DFT results

Task: estimate the DFT-PBEsol result for ordered W1.5Mo1.5BP (Amm2, No. 38) (-1% biaxial strain parallel to (001)).
Answer: electronic density of states near the Fermi level (within about 0.2 eV) 0.544 states/eV per atom, strain-induced change in total energy 3.496 meV atom⁻¹ and direction-averaged in-plane stress σip (positive for tension) -4.492 GPa

Q: What does DFT-PBEsol give for NbTi (Pm-3m, No. 221)?
A: The ρ_calc is 6.987 g/cm³, the mean nearest-neighbor separation is 2.790 Å, the cell length a is 3.222 Å and the average nearest-neighbor distance at the 8-coordinate Ti site is 2.790 Å.

Q: What does SevenNet-0 (machine-learned potential) give for MoFeNi2P2 (Amm2) (-1% biaxial strain in the (001) plane)?
A: The strain-induced change in total energy is 1.695 meV atom⁻¹ and the direction-averaged in-plane stress σip (positive for tension) is -2.386 GPa.

Q: What does DFT-r2SCAN give for ScTaO4 (P2_1/c, No. 14) (at the lattice parameters of YTaO4)?
A: The directionally averaged hole effective mass (harmonic mean) is 2.559 m_0.

Task: estimate the DFT (LDA) result for PtRu2CoSi4 (Pm, No. 6).
Answer: electronic density of states near the Fermi level (within about 0.2 eV) 0.316 states/eV per atom and largest on-site spin moment 0.102 μ_B

Task: estimate the DFT-PBEsol result for NaAgB2C2 (P-3m1, No. 164).
Answer: electronic density of states near the Fermi level (within about 0.2 eV) 0.107 states/eV per atom

Q: What does WC give for Ti2CrC2N (I4mm, No. 107) (remark: doubtful: it includes the strain energy of another functional's geometry)?
A: The formation energy is -1.0 eV/atom.

Task: estimate the PET-OMAD-S (machine-learned potential) result for ordered Sn0.1Si0.4Ge0.5 (R3m, No. 160).
Answer: volume 23 Å³ per atom

Task: estimate the DFT-PBE result for ordered In0.5Al0.5Sb (Amm2, No. 38).
Answer: calculated energy band gap 0.0 eV

Task: estimate the DFT-PBEsol result for RuCuAl4 (P4/mmm, No. 123).
Answer: volume 16 Å³ per atom

Q: What does PET-OMAD-S (machine-learned potential) give for WZ InAs?
A: The stiffness matrix element C44 is 21.40 GPa, the VRH Poisson's ratio is 0.299, the hardness (Vickers, empirical estimate) is 3.671 GPa, the polycrystalline longitudinal sound velocity is 3.901 km s⁻¹, the polycrystalline transverse sound velocity is 2.089 km s⁻¹ and the Debye temperature ΘD from the average sound velocity is 228.0 K.
Measurements on InAs (F-43m) find a Poisson's ratio of 0.3, a Knoop hardness of 381 kgf/mm² (300 K), a longitudinal speed of sound of 4.35 km/s and a transverse speed of sound of 2.35 km/s. Measurements on InAs (sphalerite, F-43m) find a Debye temperature of 249 K (0 K).

Q: What does DFT-PBEsol give for Mn5O8 (C2/m, No. 12) (-1% biaxial strain parallel to (001)) (remark: doubtful: this method may have relaxed the cell to another structure than the given one)?
A: The total magnetic moment per atom is 0.1 μB per atom.

Task: estimate the DFT-PBE result for SnGeO4 (Cmmm) (+3% uniaxial strain along [001], other dimensions held).
Answer: mean nearest-neighbor separation 1.971 Å, shortest Sn–neighbor distance in the first coordination shell 2.083 Å and longest Sn bond length in the first coordination shell 2.107 Å

Task: estimate the PBE0@PBE result for Cs2RbBiF6 (Fm-3m, No. 225).
Answer: calculated energy band gap 6.9 eV

Task: estimate the DFT-PBE result for Al2PAs (P3m1).
Answer: volume 22 Å³ per atom

Task: estimate the DFT-PBEsol result for Ba3BPO3 (P63/mmc) (+1% biaxial strain in the (0001) plane).
Answer: strain-induced change in total energy 1.573 meV atom⁻¹ and direction-averaged in-plane stress σip (positive for tension) 1.290 GPa

Task: estimate the DFT-PBE result for CrTi2TaC4 (Cmmm, No. 65) (under uniaxial strain of +2% in the [001] direction, other dimensions fixed).
Answer: mean nearest-neighbor separation 2.149 Å, shortest Cr–neighbor distance in the first coordination shell 2.127 Å and longest Cr bond length in the first coordination shell 2.151 Å

Q: What does DFT-PBEsol give for VH2 (Fm-3m) (on the lattice of TiH2)?
A: The lowest q = 0 optical phonon frequency ν_opt (minus sign if imaginary) is 983.5 cm^-1.

Task: estimate the TPSS result for WMo2 (Fmmm, No. 69) (shear strain of +3.6% between the [100] and [001] directions).
Answer: electronic density of states near the Fermi level (within about 0.2 eV) 0.559 states/eV per atom and ⟨vF⟩ 7.333 10⁵ m/s

Q: What does DFT-PBEsol give for Sc5AlN6 (P31m, No. 157)?
A: The calculated Eg^dir is 0.583 eV.

Q: What does DFT-PBEsol give for NaCuSe (P4/nmm, No. 129) (uniaxial [110] strain of -2.4%)?
A: The volume is 18 Å³ per atom.
As measured, unstrained NaCuSe (P4/nmm) has a volume of 19.11 Å³/atom (diffraction).

Task: estimate the DFT-PBE result for HfNbGe2O8 (P-4m2, No. 115) (3 GPa).
Answer: volumetric strain -2.103 %

Q: What does DFT (LDA) give for Zr2CSi (Pmmn, No. 59) (remark: doubtful: it includes the strain energy of another functional's geometry)?
A: The formation energy is -0.7 eV/atom.

Q: What does PET-OMAD-S (machine-learned potential) give for antifluorite Li2Te (Fm-3m) (-1.5% uniaxial strain along [001])?
A: The strain-induced change in total energy is 0.488 meV atom⁻¹ and the uniaxial stress (tension positive) is -0.464 GPa.

Task: estimate the DFT-r2SCAN result for BaIn2 (P4/nmm) (-3% uniaxial strain along [110]) (remark: doubtful).
Answer: strain-induced change in total energy 6.389 meV atom⁻¹

Q: What does DFT-PBEsol give for ordered Cd0.5Zn0.5S0.5Se0.5 (Pmm2, No. 25)?
A: The cell length a is 4.003 Å, the cell parameter along the b axis is 4.054 Å, the unit-cell parameter c is 5.787 Å, the ρ_calc is 5.107 g/cm³, the mean nearest-neighbor separation is 2.420 Å and the shortest Zn–neighbor distance in the first coordination shell is 2.357 Å.

Task: estimate the DFT (LDA) result for Mg3S2Se (P3m1, No. 156).
Answer: ρ_calc 2.606 g/cm³, mean nearest-neighbor separation 2.439 Å, cell length a 4.016 Å, unit-cell parameter c 9.853 Å and average nearest-neighbor distance at the 4-coordinate Mg site 2.462 Å

Q: What does HSE06@PBE give for KNbSe2 (P6_3/mmc, No. 194) (-3% biaxial (0001) strain at constant perpendicular cell length)?
A: The calculated Eg^dir is 1.812 eV.

Task: estimate the PBE+D3(BJ) result for BiS2 (C2/m) (+1% biaxial strain in the (001) plane).
Answer: volume 24 Å³ per atom

Q: What does DFT-PBEsol give for tetragonal ZrO2 (-1% biaxial strain parallel to (110))?
A: The ε(0) is 42.
When unstrained ZrO2 (tetragonal, P42/nmc) is measured, the static permittivity is 26 (ceramic, 298 K, at 100 kHz).

Task: estimate the SevenNet-l3i5 (machine-learned potential) result for FeCoNi2 (C2/m, No. 12).
Answer: compression modulus 182 GPa

Q: What does rigid-ion Morse (force field) give for rutile SnO2 (P42/mnm) (-1% uniaxial strain along [001])?
A: The volume is 12 Å³ per atom.
In the lab, unstrained SnO2 (P42/mnm) shows a volume of 11.91 Å³/atom (diffraction).